With GLLB-SC, we obtain for monoclinic magnesium metavanadate (C2/m) a theoretical min. direct gap of 4.168 eV.

Experimentally, TiC (Fm-3m) has a longitudinal speed of sound of 10.12 km/s (ceramic, ultrasonic pulse-echo), a transverse speed of sound of 6.1 km/s (ceramic, 96% dense, pulse-echo ultrasonic) and a Debye temperature of 923 K. With GFN1-xTB (tight binding), we obtain for rock-salt titanium carbide (Fm-3m) a longitudinal wave velocity of the polycrystalline aggregate of 9.526 km/s, a shear sound speed (polycrystalline) of 5.265 km/s and a Debye temperature derived from elastic moduli of 816.2 K.

In experiments on unstrained Cu2O (cuprite, Pn-3m), the highest zone-centre phonon is 605 cm⁻¹ (single crystal, infrared reflectance with Kramers-Kronig transformation). Calculations on cuprite (cuprous oxide) (+4.5% axial strain along [110] at fixed cross-section) with MACE-MPA-0 (machine-learned potential) (remark: without LO-TO splitting) yield a highest-frequency Γ mode without LO–TO splitting of 550 cm-1.

With GGA-PBEsol, we obtain for rhombohedral BiGaIn2Li4 (R-3m) (remark: doubtful) an electronic DOS in a window of about ±0.2 eV centered on the Fermi energy of 0.319 states/eV per atom.

With PBE+D3(BJ), we obtain for BiSbSeTe2 (R3m) (-1.2% uniaxial strain along [0001]) a volume per atom of 30.4 Å³/atom.

With GGA-PBEsol, we obtain for In2AlSb2As (P3m1) (+2.4% biaxial strain in the (0001) plane) (remark: without LO-TO splitting) a highest-frequency Γ mode without LO–TO splitting of 338 cm-1.

With GGA-PBE, we obtain for C14 Laves phase TiFe2 (P63/mmc) (remark: doubtful) a magnetic moment of 0.86 μ_B/atom.

Calculations on orthorhombic Sn4NbSc (F222) with GGA-PBEsol yield a calculated density of 7.968 g/cm3, an average nearest-neighbor distance ⟨dNN⟩ of 2.909 Å, a unit-cell edge length a of 5.541 Å, a cell length b of 9.425 Å, a unit-cell edge length c of 9.781 Å and a mean bond length between the Sn site and its 14 nearest neighbours of 3.242 Å.

With GGA-PBEsol, we obtain for CuAu-type GaInAs2 (remark: doubtful: the k-mesh, or the interpolation on it, may be too coarse) a polycrystalline shear modulus in the Voigt-Reuss-Hill approximation of 30.07 GPa, a Young's modulus E in the Hill approximation of 78.31 GPa, a C11 of 108.1 GPa, a C12 of 40.30 GPa, a ν (Hill average) of 0.302 and an empirical-model Hv of 4.541 GPa.

Calculations on MgSnCd2S4 (C2/m) (at 12 GPa) with revTPSS yield a theoretical energy band gap of 0.00 eV.

With PBE+D3(BJ), we obtain for trigonal Al5InN3As3 (P3m1) (at 6 gigapascals) a relative volume change of -6.777 %.

With r²SCAN, we obtain for B2 rhodium aluminide (Pm-3m) a bulk modulus of 216 GPa.

Calculations on orthorhombic Zn6CN2Te (Pmn21) (+2.4% equibiaxial strain in (100)) with GGA-PBE yield a unit-cell edge length a of 9.792 Å, a cell length b of 6.256 Å, a unit-cell edge length c of 6.624 Å, a calculated density of 4.582 g/cm3, an average nearest-neighbor distance ⟨dNN⟩ of 1.984 Å and a shortest Zn–X distance (X in the first shell) of 1.914 Å.

Calculations on CuAu-type copper indium diselenide (+1% equibiaxial strain in (001)) with PET-OMat-S (machine-learned potential) yield a lowest optical phonon frequency at Γ (imaginary shown as negative) of 50.36 cm-1.

With rSCAN, we obtain for a 2D sheet of GaBiTe3 (remark: doubtful) an ionization potential of 4.32 eV.

With GGA-PBEsol, we obtain for orthorhombic VTaO5 (Pnma) (-2.4% equibiaxial strain in (001)) (remark: doubtful) a direction-averaged hole mass mh (harmonic mean) of 1.848 m_0.